r²SCAN+rVV10 predicts that tetragonal LiCdPO4 (I-4) has a ΔHf of -2.19 eV per atom.
r²SCAN gives hexagonal HoPtIn (P-62m) a ΔHf of -1.14 eV per atom.
r²SCAN predicts that hexagonal YMgNi (P-62m) has a density ρ of 4.75 g/cm³, a cohesive energy per atom of 3.75 eV per atom and a DOS(EF) of 0.913 per eV per atom.
r²SCAN+rVV10 predicts that rhombohedral Na6SrSnO6 (R3) has a ΔHf of -1.75 eV per atom.
r²SCAN gives MgPd5 (P4/mmm) a density ρ of 10.23 g/cm³, a decomposition energy ΔEd (compound minus competing phases) of 9 meV per atom, a cohesive energy per atom of 4.03 eV per atom and a DOS(EF) of 1.12 per eV per atom.
r²SCAN+rVV10 gives Sc6Pt8F3 (Pm-3m) a largest local moment of 0.07 μ_B, a saturation magnetic polarisation Js of 0.02 T, a modulus of the electron spin polarization P(EF) of 68 % and an energy advantage of parallel spin alignment over the best alternative arrangement of 1 meV per magnetic atom.
HSE06 defect energies in mass action gives a 4H-SiC sample with 10^19.55 aluminum impurity atoms per cubic centimeter, grown at an anion share of 1 and a temperature of 1700 °C a log10 of the p-type carrier density in 1/cm³ of 18.36, a log10 of the compensating charge concentration in cm⁻³ of 15.82 and a solute supersaturation Δμ of -0.0674 eV.
VASP (RPBE) predicts that the +2% strained Pd3Rh/Ir(111) surface at 50 °C has an εd − EF of -1.99 eV, a minimum exchange energy with the second layer of 0.09 eV, an E_ads(CO) of -1.67 eV, a νM–CO (atop) of 478 cm⁻¹ and a C–O stretching frequency of atop CO of 2021 cm⁻¹.
HSE (33% exact exchange) with PBEsol spin-orbit and vibrational edge shifts predicts that CuI, doped with 10^15.5 cm⁻³ Li, grown at 100 °C with anion share 0.8 and 10^0 bar of hydrogen (remark: hydrogen from H2 or its compound with the anion, whichever gives it the lower chemical potential) has a thermal ionisation energy of the acceptor of 0.150 eV.
r²SCANh gives monoclinic Ba5Nb2O10 (C2) a computed energy gap of 3.84 eV.
PBE gives CaF2-type iron disilicide a V/N of 13.0 A^3/atom. Measurements on FeSi2 (P4/mmm) find a volume of 12.47 Å³/atom (diffraction).
r²SCAN predicts that hexagonal SrLaAl6 (P-6m2) has a density ρ of 3.49 g/cm³, a decomposition energy ΔEd (compound minus competing phases) of 49 meV per atom, a cohesive energy per atom of 3.74 eV per atom and a DOS(EF) of 0.41 per eV per atom.